Ge4As2Te7 in R-3m; HSE; theoretical smallest valence-to-conduction band separation at the same k-point: 0.46 eV
rock-salt NaCl in Fm-3m; HSE; theoretical smallest valence-to-conduction band separation at the same k-point: 6.65 eV [experiment: band gap = 8.5 eV (rock-salt, approximate)]
Ba3NiO4 in R-3c; HSEsol; theoretical smallest valence-to-conduction band separation at the same k-point: 3.54 eV; ρ_calc: 6.24 g/cm3; formation energy ΔEcp relative to the most competing phases: 22 meV/atom
Ag2Ga2TeS3 in C2; HSE; theoretical smallest valence-to-conduction band separation at the same k-point: 1.91 eV; theoretical band gap including spin-orbit coupling: 1.86 eV
Ba2PBr in R-3m; HSE; theoretical smallest valence-to-conduction band separation at the same k-point: 1.88 eV; theoretical band gap including spin-orbit coupling: 1.86 eV
gamma-Ge3N4 in Fd-3m; HSE; theoretical smallest valence-to-conduction band separation at the same k-point: 3.47 eV; theoretical band gap including spin-orbit coupling: 3.39 eV
chalcopyrite zinc germanium diphosphide; HSE; theoretical smallest valence-to-conduction band separation at the same k-point: 2.06 eV; theoretical band gap including spin-orbit coupling: 1.92 eV; ρ_calc: 4.13 g/cm3; formation energy ΔEcp relative to the most competing phases: -36 meV/atom [experiment: smallest direct gap = 2.37 eV (chalcopyrite, 300 K, A transition, pseudodirect material), band gap = 2.0 eV (single crystal, absorption edge and electroreflectance), density = 4.12 g/cm³ (single crystal)]
BiOI (bismuth(III) oxyiodide) in P4/nmm; HSE; theoretical smallest valence-to-conduction band separation at the same k-point: 2.73 eV; ρ_calc: 7.30 g/cm3; formation energy ΔEcp relative to the most competing phases: -17 meV/atom [experiment: smallest direct gap = 1.94 eV (298 K, optical absorption), density = 7.92 g/cm³]
olivine MnFeSiO4; r²SCAN+U; theoretical smallest valence-to-conduction band separation at the same k-point: 2.54 eV
Ag2MgGeTe4 in I-4; HSE; theoretical smallest valence-to-conduction band separation at the same k-point: 1.08 eV
AlVW2O8 in P2/c; r²SCAN+U; theoretical smallest valence-to-conduction band separation at the same k-point: 1.29 eV; theoretical band gap including spin-orbit coupling: 1.29 eV
Tl2HgSnSe4 in I-42m; HSE; theoretical smallest valence-to-conduction band separation at the same k-point: 1.14 eV; theoretical band gap including spin-orbit coupling: 0.93 eV [experiment: band gap = 1.26 eV]
Cd2TeSe in I-42d; HSE; theoretical smallest valence-to-conduction band separation at the same k-point: 1.47 eV
Mg2CdO3 in P-3m1; HSE; theoretical smallest valence-to-conduction band separation at the same k-point: 3.83 eV; theoretical band gap including spin-orbit coupling: 3.65 eV
RbCuO2 in Cmcm; HSE; theoretical smallest valence-to-conduction band separation at the same k-point: 3.46 eV; theoretical band gap including spin-orbit coupling: 3.05 eV; ρ_calc: 3.82 g/cm3; formation energy ΔEcp relative to the most competing phases: -36 meV/atom
Nd4Zr3TiO14 in R-3m; HSE (remark: 4f levels left out); theoretical smallest valence-to-conduction band separation at the same k-point: 4.90 eV; theoretical band gap including spin-orbit coupling: 4.90 eV